DFT results

Q: What does r2SCAN give for Lu6Ni2Sn (space group Immm)?
A: The formation energy is -0.4 eV/atom.

Task: estimate the r2SCAN result for La2SnTe (space group No. 141).
Answer: net magnetic moment 0.0 μB/atom

Q: What does r2SCAN give for Ag4TeSe2 (space group P1)?
A: The bulk modulus is 40 GPa.

Task: estimate the r2SCAN result for beta-Zn2P2O7 (space group C2/m).
Answer: formation energy -2.2 eV/atom
In experiments on Zn2P2O7 (C2/c), the formation enthalpy is -600 kcal/mol (single crystal, 298.15 K).

Q: What does HSE06 give for defect chalcopyrite ZnGa2Te4?
A: The calculated least direct gap is 1.94 eV and the calculated band gap with spin-orbit coupling is 1.57 eV.
In the lab, it shows a band gap of 1.35 eV (defect chalcopyrite, 298 K, structure assignment uncertain).

Task: estimate the r2SCAN result for Föppl-structure Li2O2.
Answer: volume 8 Å³/atom
In the lab, Li2O2 (P63/mmc) shows a volume of 8.47 Å³/atom (diffraction).

Task: estimate the r2SCAN+rVV10 result for ScAlSe3 (space group No. 40).
Answer: net magnetic moment 0.0 μB/atom

Task: estimate the diffusion Monte Carlo on cohesion (with LDA's fixed nodes) result for BaSeF (space group No. 64).
Answer: cohesive energy by diffusion Monte Carlo 4.68 eV per atom

Q: What does r2SCAN give for Co5B16 (space group No. 51)?
A: The density is 5.17 g/cm³, the energy above competing phases is 30 meV/atom, the cohesive energy is 5.95 eV/atom and the states at Fermi level is 0.20 per eV per atom.

Q: What does r2SCAN+rVV10 give for Tb4AlTe3 (space group No. 13) (remark: 4f moments left out)?
A: The net magnetic moment is 0.0 μB/atom.

Q: What does r2SCAN give for an antifluorite K2O(331) slab?
A: The surface energy is 0.3 J/m2.

Task: estimate the r2SCAN+rVV10 result for Rb2HgSnS4 (space group No. 121).
Answer: density 4.74 g/cm³, energy above competing phases -4 meV/atom and cohesive energy 3.15 eV/atom

Q: What does r2SCAN give for a ScTi2N3(01-12) slab (space group No. 164)?
A: The work function is 2.5 eV.

Task: estimate the r2SCAN result for the (130) surface of Ni2PdP (space group I-4) (no spin).
Answer: work function 4.7 eV

Q: What does r2SCAN give for a ScTcGa(031) slab (space group No. 74)?
A: The work function is 3.8 eV.

Task: estimate the r2SCAN, harmonic result for cubic K3Sb.
Answer: lowest optical phonon at Γ (negative if imaginary) by r2SCAN 62 cm⁻¹, highest phonon at Γ without the LO shift by r2SCAN 118 cm⁻¹, lowest phonon among the waves that double the cell (negative if imaginary) by r2SCAN -16 cm⁻¹, most imaginary phonon (negative, or 0 if there is none) by r2SCAN -16 cm⁻¹ and top of the phonon spectrum by r2SCAN 142 cm⁻¹